Computed values

Task: estimate the an optimally tuned hybrid with spin-orbit coupling result for tetragonal AlKTe2 (I-42d, #122).
Answer: calculated VBM–CBM gap 3.7 eV

Task: estimate the HSE06 result for monoclinic Pt3Cu2S4 (P21/c, #14).
Answer: calculated VBM–CBM gap 0.9 eV

Q: What does HSE06 give for orthorhombic sodium trichloride (NaCl3) (Pnma, #62)?
A: The calculated VBM–CBM gap is 4.0 eV.

Q: What does r2SCAN give for Na2Cu5S5 (R3m)?
A: The calculated VBM–CBM gap is 0.0 eV.

Task: estimate the HSEsol result for rhombohedral YLuN2 (R-3m, #166).
Answer: calculated VBM–CBM gap 0.8 eV

Task: estimate the HSE06 result for Hg3Se2F2 (I213).
Answer: calculated VBM–CBM gap 2.8 eV

Q: What does DD-r²SCANH with spin-orbit coupling give for tetragonal Al2TlKSe4 (I422, #97)?
A: The calculated VBM–CBM gap is 3.5 eV.

Task: estimate the DD-r²SCANH with spin-orbit coupling result for orthorhombic AlAuRb2C6 (Pmm2, #25).
Answer: calculated VBM–CBM gap 4.7 eV

Experiment gives SrPbO3 (Pnma) a band gap of 1.76 eV (optical).
Task: estimate the HSE06 result for orthorhombic SrPbO3 (Pnma).
Answer: calculated VBM–CBM gap 1.4 eV

Q: What does HSE06 give for monoclinic Zr2Br3Cl (Pm, #6)?
A: The calculated VBM–CBM gap is 0.6 eV.

Task: estimate the r2SCAN result for Na2GeO2Te (Cc).
Answer: calculated VBM–CBM gap 1.5 eV

Task: estimate the HSE06 result for rhombohedral LaCs3F6 (R-3, #148).
Answer: calculated VBM–CBM gap 7.7 eV

Q: What does PBE give for tetragonal ScCsF4 (P4/mmm, #123)?
A: The calculated VBM–CBM gap is 6.0 eV.

Task: estimate the r2SCAN result for hexagonal NaCsO2 (P63/mmc, #194).
Answer: calculated VBM–CBM gap 2.1 eV

Q: What does r2SCAN give for cubic Rh3MgH (Pm-3m, #221)?
A: The calculated VBM–CBM gap is 0.0 eV.

Task: estimate the HSE06 result for monoclinic CuPS4 (C2/c, #15).
Answer: calculated VBM–CBM gap 1.7 eV

Q: What does PBE give for monoclinic Sn3InAuCs4 (Cc, #9)?
A: The calculated VBM–CBM gap is 0.6 eV.

Task: estimate the r²SCAN+U result for monoclinic Mo2MnO4 (P2/m, #10).
Answer: calculated VBM–CBM gap 2.3 eV

Experiment gives SiO2 (phase not stated) a band gap of 9.1 eV (298 K).
Q: What does GW (G0W0@r²SCAN) give for alpha-cristobalite silicon dioxide?
A: The calculated VBM–CBM gap is 9.6 eV.

Q: What does HSE06 give for orthorhombic CaBaGe (Pnma, #62)?
A: The calculated VBM–CBM gap is 0.7 eV.

Task: estimate the r2SCAN result for rhombohedral MnCoF6 (R-3, #148).
Answer: calculated VBM–CBM gap 0.9 eV

Q: What does r2SCAN give for MoFeBe (Cmcm)?
A: The calculated VBM–CBM gap is 0.0 eV.

Q: What does HSEsol give for tetragonal In2CuAgTe4 (I-4, #82)?
A: The calculated VBM–CBM gap is 1.0 eV.

Q: What does DD-r²SCANH with spin-orbit coupling give for orthorhombic PdAcYSe2S (Cmcm, #63)?
A: The calculated VBM–CBM gap is 1.3 eV.

Task: estimate the r²SCAN+D4 result for rhombohedral iridium(III) bromide (IrBr3) (R-3, #148).
Answer: calculated VBM–CBM gap 1.9 eV

Q: What does r2SCAN give for tetragonal Al5Zr13Sc2 (I4/mmm, #139)?
A: The calculated VBM–CBM gap is 0.0 eV.

Task: estimate the HSE06 result for Ca2Ge2ICl5 (P3m1).
Answer: calculated VBM–CBM gap 0.6 eV

Task: estimate the HSE06 result for trigonal Cu3TlO2 (P-3m1, #164).
Answer: calculated VBM–CBM gap 1.2 eV

Q: What does r²SCAN+rVV10 give for monoclinic TaFeKN3 (Cc, #9)?
A: The calculated VBM–CBM gap is 1.4 eV.

Q: What does PBEsol give for BeF2 (I-4)?
A: The calculated VBM–CBM gap is 8.4 eV.

Q: What does r2SCAN give for orthorhombic ZrLi2Br6 (Fddd, #70)?
A: The calculated VBM–CBM gap is 3.2 eV.

Task: estimate the r²SCANh result for LiNbO3-type PbZnO3 (R3c).
Answer: calculated VBM–CBM gap 1.1 eV